At the optPBE-vdW level, MgB2SeS3 (space group Cm) shows a lowest optical phonon at the zone centre (negative if imaginary) of 79.97 cm⁻¹.

At the r2SCAN meta-GGA level, InAl5N4P2 (space group P3m1) (on the lattice of GaAl5N4P2) shows a density of states within about 0.4 eV of the Fermi level of 0.111 states/eV per atom.

At the DFT (PBEsol) level, Mg3Pt2Ag (space group P4/mmm, no. 123) shows a formation energy of -0.63 eV per atom.

According to DFT (PBEsol), BaSrPdAl (space group R3m) has an elastic constant C13 of 11.37 GPa, an elastic constant C33 of 20.79 GPa, an elastic constant C44 of 5.06 GPa, a Drude plasma energy (mean over directions) of 3.272 eV, a Drude plasma energy (in the basal plane) of 3.529 eV and a Drude plasma energy (along c) of 2.687 eV.

According to r2SCAN meta-GGA, TiHfNi (space group Fmmm) has a density of states within about 0.2 eV of the Fermi level of 1.035 states/eV per atom, a Drude plasma energy (mean over directions) of 2.576 eV and a resistivity times mean free path, ρλ (mean over directions) of 16.50 10⁻¹⁶ Ω m².

At the DFT (PBEsol) level, NaLi2AgI4 (space group I-42m, no. 121) (-4.5% uniaxial deformation along [110], cell otherwise fixed) shows an energy relative to the unstrained cell of 4.881 meV/atom and a uniaxial stress, positive in tension of -1.012 GPa.

According to TASK, Mg2PtO4 (space group Cmmm, no. 65) has a hole mass (harmonic mean over directions) of 1.815 m_e.

At the HSE06 hybrid DFT level, Ir2AgZn3 (space group Cmmm) shows a volume of 14.2 Å³ per atom.

At the r2SCAN meta-GGA level, Ag3Cu (space group P63/mmc, no. 194) (in the unit cell of Pt3Cu) shows a resistivity from phonons at 300 K (in the basal plane) of 2.297 μΩ cm, a resistivity from phonons at 300 K (along c) of 1.854 μΩ cm, an electron-phonon coupling constant λ of 0.151 and an electrons' mean free path at 300 K of 41.06 nm.

According to DFT (PBEsol), Lu2BiAsO8 (space group C2, no. 5) (+1.2% (001) biaxial strain) (remark: doubtful: the cells may differ in a second way, such as a distortion that only some of them made, so their differences needn't come from the stated change; without LO-TO splitting) has a highest zone-center phonon frequency of 751 cm⁻¹.

At the HSE06 hybrid DFT level, Nb2VRh (space group P4/mmm, no. 123) shows a computed band gap of 0.00 eV.

According to rMS-RPBEl, PbB2Se4 (space group I422, no. 97) has a volume of 23.0 Å³ per atom.

At the revTPSS level, ZrTi3C2S2 (space group P3m1) shows a density of states within about 0.2 eV of the Fermi level of 0.247 states/eV per atom.

At the r2SCAN meta-GGA level, Ag2ZnPbO4 (space group I-4, no. 82) shows a formation energy of -0.72 eV per atom.

According to rVV10, LaSeBr (space group P4/nmm, no. 129) (remark: without LO-TO splitting) has a highest zone-center phonon frequency of 185 cm⁻¹.

According to HSEsol, Ba6CoNi2Ge3 (space group Cm, no. 8) has a computed band gap of 0.00 eV.

At the HSE06 hybrid DFT level, MnWB4 (space group Immm, no. 71) (remark: doubtful) shows a lowest optical phonon at the zone centre (negative if imaginary) of 156.4 cm⁻¹.

At the vdW-DF3-opt1 level, PtAu2 (space group P-3m1, no. 164) shows a volume of 16.5 Å³ per atom.

According to DFT (PBEsol), Ag3PS4 (space group P-43m, no. 215) (+1% (111) biaxial strain) has a volume of 21.1 Å³ per atom. As measured, unstrained Ag3PS4 (Pmn21) has a volume of 21.32 Å³/atom (diffraction).

At the DFT (PBEsol) level, NbRu4Al3 (space group Pmmm, no. 47) shows a computed band gap of 0.00 eV.

According to HSE06 hybrid DFT, Ca4SbTe2Cl (space group I4/mmm, no. 139) has a computed smallest direct gap of 1.945 eV.

According to r2SCAN meta-GGA, ordered Ta0.625Nb0.375 (space group P4/mmm, no. 123) has a resistivity from phonons at 300 K (in the basal plane) of 17.58 μΩ cm, a resistivity from phonons at 300 K (along c) of 19.97 μΩ cm, an electron-phonon coupling constant λ of 1.165 and an electrons' mean free path at 300 K of 2.706 nm.

At the HISS+SOC level, SBr (space group Aea2, no. 41) (at a pressure of 2 GPa) shows a computed smallest direct gap of 3.648 eV.

According to GW (G0W0@PBE), Rb3PSe4 (space group I-43m, no. 217) has a computed band gap of 3.50 eV.

According to DFT-LDA, ordered Sc0.5Al0.5N (space group P-4m2, no. 115) (at a pressure of 3 GPa) has a volume of 11.8 Å³ per atom.

At the DFT (PBEsol) level, ordered Zn0.5Cd0.5Al1.5Ga0.5O4 (space group P-1, no. 2) shows a volume of 10.3 Å³ per atom.

At the r2SCAN meta-GGA level, Cd2MgCaSe4 (space group P2/m, no. 10) (remark: without LO-TO splitting) shows a highest zone-center phonon frequency of 237 cm⁻¹.

According to SevenNet-0+D3(BJ) (machine-learned potential), Ga4Se3S (space group P63mc) has a lowest optical phonon at the zone centre (negative if imaginary) of 10.86 cm⁻¹.

At the HSE12 level, Rb2PdHg2Cl8 (space group C2/m) (+1.5% shear strain between [010] and [001]) shows a computed smallest direct gap of 3.920 eV.

At the r2SCAN+SOC level, NbCo2Pt (space group Fm-3m, no. 225) shows a net magnetic moment of 0.90 μB per atom.

At the DFT (PBEsol) level, RbScO2 (space group P63/mmc, no. 194) (remark: without LO-TO splitting) shows a highest zone-center phonon frequency of 584 cm⁻¹.

According to r2SCAN meta-GGA, Ga7As4Sb3 (space group R3m, no. 160) has a volume of 25.3 Å³ per atom.